Simulation summary

monoclinic zirconia (P21/c), -3.6% uniaxial strain along [010], other dimensions held by DFT (LDA) → computed bandgap 3.83 eV; vs expt.: unstrained ZrO2 (P21/c): band gap = 5.5 eV
Ga3AlAs4 (P-4m2) by DFT (r2SCAN) (remark: without LO-TO splitting) → ω_max(Γ) 384 cm^-1
AlIn2Te2S2 (Cm) by DFT (r2SCAN) → theoretical density 5.355 g/cm^3, nearest-neighbor distance averaged over all atoms 2.635 Å, lattice parameter a 13.32 Å, b 3.906 Å, unit cell dimension c 6.921 Å, lattice parameter β (conventional cell) 97.18 deg
Au2Ga2Se3S (Pm), on the lattice of Au2Al2Se3S by rVV10 (remark: without LO-TO splitting) → ω_max(Γ) 330 cm^-1
Nb3Mo3PtAl (R3) by DFT-PBEsol → Hill shear modulus 92.64 GPa, Hill-averaged Young's modulus 244.6 GPa, elastic stiffness coefficient c11 341.6 GPa, elastic stiffness coefficient c12 158.8 GPa, elastic stiffness coefficient c13 177.7 GPa, elastic stiffness coefficient c33 331.5 GPa
Mg2ScZn6 (P6/mmm) by BEEF-vdW → volume 17.6 Å³ per atom
NbSi (P213) by PBEsol+DMFT → largest long-lived d-shell local moment in the paramagnetic state 0.083 μ_B, largest equal-time local magnetic moment of any d shell 1.723 μ_B, quasiparticle mass enhancement factor m*/mb 1.075
Sr2AuP (Fm-3m) by SOGGA11 → bulk modulus K 37 GPa